Computed values

According to MS2, LaB6 in Pm-3m has a lattice parameter a of 4.133 Å. Measurements on it find a = 4.153 Å (cubic, CsCl type).
According to PBE+D3, Ca3Al2Si3O12 in Ia-3d has a lattice parameter a of 11.872 Å. When it is measured, a = 11.851 Å (garnet, 298 K, X-ray diffraction).
According to SCAN, hcp Zn has a lattice parameter a of 2.575 Å and a length of lattice vector c of 4.952 Å. In experiments on Zn (P63/mmc), a = 2.66, c = 4.937 Å (hcp).
At the r2SCAN level, monoclinic Ge1 K4 P4 S12 in C2/c, no. 15 shows a lattice parameter a of 12.302 Å, a b lattice parameter of 7.928 Å, a length of lattice vector c of 23.411 Å and an angle β between lattice vectors a and c of 100.43 °.
At the r2SCAN0 level, chalcopyrite CdSnAs2 shows a lattice parameter a of 6.107 Å and a length of lattice vector c of 11.934 Å. In experiments on it, a = 6.092 Å (chalcopyrite, X-ray diffraction).
According to LAK, trigonal Ba3 Bi2 O9 Te1 in P-3c1, no. 165 has a lattice parameter a of 6.275 Å and a length of lattice vector c of 14.978 Å. In experiments on it, a = 6.183, c = 14.864 Å (diffraction).
According to optB88-vdW, orthorhombic F2 S3 Sn1 Sr2 in Pnma, no. 62 has a lattice parameter a of 5.959 Å, a b lattice parameter of 19.004 Å and a length of lattice vector c of 5.944 Å. Experiment gives F2 S3 Sn1 Sr2 (Pnma) a = 5.936, b = 18.842, c = 5.949 Å (diffraction, on the paper's own axes).
According to revPBE+D3, BeAl6O10 in P21/c has a lattice parameter a of 8.945 Å, a b lattice parameter of 13.855 Å, a length of lattice vector c of 9.575 Å and an angle β between lattice vectors a and c of 90.03 °.
At the r2SCAN level, delafossite CuAlO2 in R-3m, no. 166 shows a lattice parameter a of 2.845 Å and a length of lattice vector c of 16.943 Å. Experimentally, it has a = 2.86 Å (delafossite).
At the vdW-DF3-opt2 level, delafossite CuInO2 in R-3m shows a lattice parameter a of 3.323 Å and a length of lattice vector c of 17.415 Å. As measured, it has a = 3.29, c = 17.39 Å (3-layer polytype, powder).
At the revTPSS level, tetragonal intermetallic Nb5Ga3 in I4/mcm, no. 140 shows a lattice parameter a of 10.258 Å and a length of lattice vector c of 5.031 Å. Experiment gives it a = 10.306, c = 5.07 Å (W5Si3 type).
According to r2SCAN0, beta-K2SO4 has a lattice parameter a of 7.420 Å, a b lattice parameter of 5.723 Å and a length of lattice vector c of 10.002 Å. In experiments on K2SO4 (Pnma), a = 7.423, b = 5.722, c = 10 Å (50 K, diffraction, on the paper's own axes).
According to HSEsol, orthorhombic Cd1 Cs2 Ge3 S8 in P2_12_12_1, no. 19 has a lattice parameter a of 7.415 Å, a b lattice parameter of 12.926 Å and a length of lattice vector c of 16.990 Å. In the lab, Cd1 Cs2 Ge3 S8 (P212121) shows a = 7.419, b = 12.51, c = 17.084 Å (293 K, diffraction, on the paper's own axes).
According to revPBE, orthorhombic cesium copper iodide CsCu2I3 in Cmcm, no. 63 has a lattice parameter a of 10.443 Å, a b lattice parameter of 14.515 Å and a length of lattice vector c of 6.638 Å. As measured, CsCu2I3 (Cmcm) has a = 10.505, b = 13.147, c = 6.072 Å (diffraction, on the paper's own axes).
At the rev-vdW-DF2 level, monoclinic MoO2 in P2_1/c, no. 14 shows a lattice parameter a of 5.555 Å, a b lattice parameter of 4.882 Å, a length of lattice vector c of 5.645 Å and an angle β between lattice vectors a and c of 120.09 °. Experiment gives it a = 4.86, c = 2.79 Å (distorted rutile, rutile-type subcell of distorted form, on the paper's own axes).
At the r2SCAN+rVV10 level, Cd4As2I3 in Pa-3 shows a lattice parameter a of 13.018 Å. In the lab, Cd4As2I3 (Pa-3) shows a = 12.993 Å (single crystal, X-ray diffraction).
According to rev-vdW-DF2, cubic intermetallic CeRh3 in Pm-3m, no. 221 has a lattice parameter a of 4.035 Å. In experiments on it, a = 4.023 Å (diffraction).
At the r2SCAN level, B2 RhGa in Pm-3m, no. 221 shows a lattice parameter a of 3.004 Å. Measurements on it find a = 3.01 Å (CsCl type).
At the revPBE+D3 level, monoclinic As2Te3 shows a lattice parameter a of 13.853 Å, a b lattice parameter of 4.008 Å, a length of lattice vector c of 9.568 Å and an angle β between lattice vectors a and c of 96.35 °. When it is measured, a = 14.4 Å (300 K, on the paper's own axes).
At the PBE+U level, orthorhombic Ni1 O4 S1 in Cmcm, no. 63 shows a lattice parameter a of 5.223 Å, a b lattice parameter of 8.014 Å and a length of lattice vector c of 6.511 Å. When it is measured, a = 5.155, b = 7.842, c = 6.338 Å (diffraction, on the paper's own axes).
According to r2SCAN+rVV10, trigonal F12 H24 N6 O12 S3 Sb4 in P3, no. 143 has a lattice parameter a of 16.797 Å and a length of lattice vector c of 7.415 Å. As measured, F12 H24 N6 O12 S3 Sb4 (P3) has a = 16.993, c = 7.514 Å (trigonal, single crystal, 153 K, X-ray diffraction).
At the r2SCAN+rVV10 level, SrO2 in I4/mmm shows a lattice parameter a of 3.524 Å and a length of lattice vector c of 6.626 Å. As measured, it has a = 5.03 Å (CaC2 type, larger face-centred tetragonal cell).
According to optB86b-vdW, cubic lanthanum selenide La3Se4 in I-43d, no. 220 has a lattice parameter a of 9.030 Å. When La3Se4 (I-43d) is measured, a = 9.06 Å (diffraction).
At the optB88-vdW level, nantokite (CuCl) shows a lattice parameter a of 5.408 Å. When it is measured, a = 5.42 Å (ZnS type).